At the B3LYP level, monoclinic Na2CdGe2Se6 (space group Cc, no. 9) (remark: it relaxed far from the starting structure) shows a theoretical least direct gap of 2.57 eV.
At the HSE06+D3 level, monoclinic Cs2SnP2Se6 (space group P2_1/c, no. 14) shows a theoretical least direct gap of 2.76 eV. As measured, Cs2SnP2Se6 (P21/c) has a band gap of 2.06 eV (monoclinic).
At the r2SCANh level, monoclinic K3Ta2AsSe11 (space group Cc, no. 9) (r2SCAN+rVV10 optimized structure) shows a theoretical least direct gap of 2.03 eV.
At the HSE06 level, orthorhombic CaMgSi (space group Pnma, no. 62) shows a theoretical least direct gap of 0.32 eV. When it is measured, the band gap is 0.26 eV (photoemission).
According to HSEsol, sphalerite ZnSe has a theoretical least direct gap of 2.35 eV. Experimentally, ZnSe (F-43m) has a band gap of 2.82 eV.
According to optB88-vdW, tetragonal CuFeSe2 (space group P-42m, no. 111) has a theoretical least direct gap of 0.52 eV.
At the HSE06 with spin-orbit coupling level, B1 PbS (r2SCAN+rVV10 optimized structure) shows a theoretical least direct gap of 0.30 eV. When it is measured, the smallest direct gap is 0.41 eV (rocksalt, 300 K).
According to DD-RSH-CAM, monoclinic CaV2O6 (space group C2/m, no. 12) (geometry: r2SCAN) has a theoretical least direct gap of 6.44 eV.